| Compound | Space group | Case | Theory | Remark | Result | observed |
|---|---|---|---|---|---|---|
| zinc-blende BP | F-43m | -3% biaxial strain in the (001) plane | GFN1-xTB (tight binding) | without LO-TO splitting | maximum zone-center phonon frequency (no LO-TO splitting) 820 1/cm | unstrained BP (zinc blende, F-43m): highest zone-centre phonon = 794 cm⁻¹ (300 K, Raman scattering) |
| ordered AlAs0.75Sb0.25 | Cm | - | DFT-PBEsol | - | wavenumber of the lowest-lying optical phonon at the Brillouin zone centre (negative if imaginary) 53.45 1/cm | - |
| ordered WSe1.5Te0.5 | - | two-dimensional crystal | DFT-PBEsol | doubtful | IP 4.75 eV | - |
| CsRbMnH6 (cesium rubidium manganese hydride) | F-43m | - | DFT-PBEsol | - | average electron effective mass 2.92 mₑ | - |
| Co9Pd5 | P3m1 | - | DFT-PBEsol | - | D(E) averaged from about 0.4 eV below to about 0.4 eV above E_F 1.003 states/eV per atom; spin polarisation of the electronic states near the Fermi level -60.96 %; largest local spin magnetic moment μ_spin 1.875 μ_B | - |
| InGa2N2Sb | P3m1 | - | PBE+D3 | - | D(E) averaged from about 0.2 eV below to about 0.2 eV above E_F 0.232 states/eV per atom | - |
| In2CTe | R3m | +0.5% biaxial strain in the (0001) plane | PW91 | - | D(E) averaged from about 0.2 eV below to about 0.2 eV above E_F 0.015 states/eV per atom | - |
| W3MoS4Se4 | Pm | - | GFN1-xTB (tight binding) | - | atomic volume 18.0 Å³/atom | - |
| Na-Mg-Bi compound NaMgBi | P4/nmm | - | PET-OMAD-S (machine-learned potential) | - | modulus of rigidity (Hill average) 13.70 GPa; E_VRH 34.54 GPa; elastic constant C11 54.83 GPa; elastic constant C12 9.16 GPa; elastic constant C13 11.51 GPa; elastic constant C33 43.45 GPa | - |
| Zr3As (zirconium arsenide) | P63/mmc | - | MS2 | - | calculated energy band gap 0.00 eV | - |
| Li-In compound Li3In | I4/mmm | - | PW91 | - | formation energy -0.26 eV atom⁻¹ | - |
| ordered AlAs0.8Sb0.2 | R3m | +1.6% uniaxial strain along [0001], other dimensions held | DFT-PBEsol | - | average electron effective mass 0.32 mₑ | - |
| Bi2RuFeO6 (bismuth ruthenium iron oxide) | P4/mmm | at 8 GPa | PBE+U | - | D(E) averaged from about 0.2 eV below to about 0.2 eV above E_F 0.340 states/eV per atom; spin polarisation of the electronic states near the Fermi level -26.02 %; largest local spin magnetic moment μ_spin 4.277 μ_B | - |
| Zr4VC5 | R-3m | -1.5% biaxial strain in the (0001) plane | DFT-PBEsol | - | calculated energy band gap 0.00 eV | - |
| beta-NaS | - | +3% biaxial strain in the (11-20) plane, other dimensions held | DFT-PBE | doubtful | hole effective mass (harmonic mean over directions) 0.988 mₑ | - |
| ZrVH3 (zirconium vanadium hydride) | Cmcm | - | DFT-PBEsol | - | net magnetization 0.10 μB/atom | - |
| Zn2SnGeO6 | C2/m | +2% uniaxial strain along [001] | DFT (r2SCAN) | - | average electron effective mass 0.25 mₑ | - |
| BaAl2SnO6 (barium aluminum tin oxide) | P4/mmm | - | DFT (LDA) | - | D(E) averaged from about 0.2 eV below to about 0.2 eV above E_F 0.288 states/eV per atom | - |
| FeSi-type RuSi | P213 | - | DFT (LDA) | - | wavenumber of the lowest-lying optical phonon at the Brillouin zone centre (negative if imaginary) 163.1 1/cm | - |
| Cr4MoGe3 (chromium molybdenum germanide) | I4/mcm | - | DFT-PBE | - | net magnetization 0.00 μB/atom | - |
| Ga2Al3SbAs4 | I-4m2 | - | DFT (LDA) | - | average electron effective mass 0.07 mₑ | - |
| Ni2RuGe | Fm-3m | - | PW91 | - | D(E) averaged from about 0.2 eV below to about 0.2 eV above E_F 1.316 states/eV per atom; avg. Fermi velocity v_F 1.727 10⁵ m/s | - |
| Sn3SiO8 | Cmmm | +1% uniaxial strain along [001] | SevenNet-0 (machine-learned potential) | - | atomic volume 11.4 Å³/atom | - |
| HgSbSe2 | R-3m | - | WC | - | formation energy -0.22 eV atom⁻¹ | - |